(NH4)2B12H12 (Fm-3): calculated and measured properties

Volume: calculated: r2SCAN+rVV10 9.12 Å³/atom | measured: 9.46 Å³/atom (diffraction)